Compound & Symmetry & Case & Method & Net magnetic moment [μB/atom] & observed \\
\hline
monoclinic CrInBr$_3$ & #14 & -1% biaxial strain in the (001) plane & rev-vdW-DF2 & 0.80 & - \\
cubic Mo$_2$Gd$_2$O$_7$ & #227 & +1% uniaxial strain along [001], other dimensions held & PBEsol & 1.64 & unstrained Mo2Gd2O7 (cubic pyrochlore, Fd-3m): saturation moment per atom = 1.436 μB (powder, 2.5 K, magnetisation) \\
cubic barium yttrium ruthenium oxide & #225 & - & PBE & 0.30 & - \\
rhombohedral MnNi$_6$O$_8$ & #166 & - & PBEsol & 0.20 & - \\